compound & space group & case & expt. & method & remark & result \\
\hline
Hg4SSeTe6Zn4 & P1, no. 1 & +3.6% biaxial strain parallel to (001), zero out-of-plane strain & - & PET-OMat-S (machine-learned potential) & - & E$_{strain}$ 21.24 meV per atom; average of the two in-plane principal stresses (tension taken as positive) 2.816 GPa \\
Ce$_{2}$RhGe & #11 & - & - & PBEsol & - & average Rh-site bond length (9 nearest neighbors) 2.919 Å \\
Ag$_{2}$In$_{2}$GaSn$_{3}$ & #21 & (100) biaxial strain, ε = +1% & - & PBEsol & doubtful & mean density of states in a window of roughly ±0.2 eV centred on E$_{F}$ 0.352 states/eV per atom \\
In3GaAs2Sb2 & Pmm2 & +1% uniaxial strain along [010] & - & r2SCAN & - & length of lattice vector a 4.388 Å; lattice parameter b 4.458 Å; c-axis lattice parameter 12.43 Å; theoretical density 5.513 g/cm3; mean NN distance 2.659 Å; minimum first-shell distance around As 2.557 Å \\
HfZrB4 & P6/mmm & -3% biaxial strain in the (10-10) plane & - & PBEsol & - & mean density of states in a window of roughly ±0.2 eV centred on E$_{F}$ 0.097 states/eV per atom; E$_{strain}$ 38.23 meV per atom; average of the two in-plane principal stresses (tension taken as positive) -21.54 GPa \\
Fe$_{2}$Pd$_{3}$Ni$_{3}$ & #47 & (001) biaxial strain, ε = -2% & - & vdW-DF & - & net spin moment 1.13 μB per atom \\
La2CuSn6 & Amm2 & - & - & PBEsol & - & formation energy from the elements -0.55 eV/atom \\
F6LiTiTl & P312, no. 149 & +3% biaxial strain parallel to (0001), zero out-of-plane strain & - & SevenNet-0 (machine-learned potential) & - & E$_{strain}$ 5.382 meV per atom; average of the two in-plane principal stresses (tension taken as positive) 1.592 GPa \\
Ru$_{3}$GaC & #221 & at the lattice parameters of Co$_{3}$GaC & - & PBEsol & - & mean density of states in a window of roughly ±0.2 eV centred on E$_{F}$ 0.731 states/eV per atom; modulus of rigidity (Hill average) 281.1 GPa; Young's modulus E in the Hill approximation 744.2 GPa; c$_{11}$ 1280 GPa; c$_{12}$ 416.0 GPa; c$_{44}$ 209.4 GPa \\
PbGeSi$_{4}$N$_{8}$ & #82 & - & - & mBJ & - & orientationally averaged effective hole mass (harmonic average) 1.696 m0 \\
Sn2PtSe6 & C2/m & - & - & LDA & doubtful: it includes the strain energy of another functional's geometry & formation energy from the elements -0.37 eV/atom \\
CuInTe$_{2}$ & #122 & (001) biaxial strain, ε = -1% & unstrained CuInTe2 (I-42d): volume = 29.33 Å³/atom (diffraction) & CHGNet 0.3.0 (machine-learned potential) & - & average volume per atom 31.1 Å3/atom \\